* Mg8SeSTe6 (space group Pm, no. 6), uniaxial [010] strain of +1%: DFT-PBEsol (remark: without LO-TO splitting) top zone-centre optical mode 314 cm-1
* hexagonal MgB2, uniaxial [11-20] strain of +3%: PET-OMAD-S (machine-learned potential) (remark: without LO-TO splitting) top zone-centre optical mode 730 cm-1
* LaBiO2Se (space group P21/m), +3% uniaxial strain along [001]: DFT-PBEsol (remark: without LO-TO splitting) top zone-centre optical mode 430 cm-1
* SrI2 (space group R-3m): HSE06+D3 (remark: without LO-TO splitting) top zone-centre optical mode 133 cm-1
* ThNa2As2 (space group P-3m1, no. 164), +2.4% (11-20) biaxial strain: vdW-DF-cx (remark: without LO-TO splitting) top zone-centre optical mode 191 cm-1
* rock-salt SrO (space group Fm-3m): DFT (LDA) (remark: without LO-TO splitting) top zone-centre optical mode 232 cm-1 [lab value: highest zone-centre phonon 224 cm⁻¹]
* AuBaO2 (space group P63/mmc, no. 194): DFT-PBEsol (remark: without LO-TO splitting) top zone-centre optical mode 692 cm-1
* GaAlLi2I8 (space group C2, no. 5), uniaxial [001] strain of -1.5%: DFT-PBEsol (remark: without LO-TO splitting) top zone-centre optical mode 338 cm-1
* WV (space group Cmme, no. 67): DFT-r2SCAN (remark: without LO-TO splitting) top zone-centre optical mode 285 cm-1
* In4As3Sb (space group Pmm2): DFT-r2SCAN (remark: without LO-TO splitting) top zone-centre optical mode 217 cm-1
* InAl4As4P (space group R3m): DFT-r2SCAN (remark: without LO-TO splitting) top zone-centre optical mode 438 cm-1
* Co3WTi4 (space group P4/mmm, no. 123): DFT-r2SCAN (remark: without LO-TO splitting) top zone-centre optical mode 333 cm-1
* Cu3Ge (space group Pm-3m): DFT-PBEsol (remark: without LO-TO splitting) top zone-centre optical mode 223 cm-1
* KCsBrI (space group R3m, no. 160), uniaxial [0001] strain of -1%: DFT-PBEsol (remark: without LO-TO splitting) top zone-centre optical mode 111 cm-1
* Ir2PtCu2Al3 (space group Cmm2): PET-MAD-S 1.6 (machine-learned potential) (remark: without LO-TO splitting) top zone-centre optical mode 406 cm-1
* AuLaBaTe3 (space group P21/m, no. 11): DFT-PBEsol (remark: without LO-TO splitting) top zone-centre optical mode 150 cm-1